First-principles data

Crystal; Symmetry; Functional; Maximum percentage of non-O, non-H atoms lost to dissolution or gas evolution over pH 5 to 9 and potentials of 0.6 to 1 V [%]; Volume of O-bearing solid decomposition products relative to the original material where it is least stable (pH 5 to 9, 0.6 to 1 V); Maximum Pourbaix decomposition energy over pH 5 to 9 and 0.6 to 1 V [eV per atom]; log10 of maximum solubility in mol/kg over pH 5 to 9 and 0.6 to 1 V
Pb3O(OH)2I2; No. 12; a Pourbaix diagram (r2SCAN, with tabulated energies of ions and oxides); 100; 0.0; 0.11; 0.00
Pb3(PO4)2; No. 5; a Pourbaix diagram (r2SCAN+rVV10, with tabulated energies of ions and oxides); 0.0; 0.0; 0.00; -6.5
Pb2(BO3)I; No. 150; a Pourbaix diagram (r2SCAN, with tabulated energies of ions and oxides); 100; 0.0; 0.11; -0.20
macedonite (PbTiO3); -; a Pourbaix diagram (r2SCAN, with tabulated energies of ions and oxides); 50; 0.5; 0.04; -0.80
Sr2ZnF6; No. 139; a Pourbaix diagram (r2SCAN, with tabulated energies of ions and oxides); 100; 0.2; 0.31; 0.00
wulfenite (PbMoO4); No. 88; a Pourbaix diagram (r2SCAN+rVV10, with tabulated energies of ions and oxides); 0.0; 0.0; 0.00; -8.0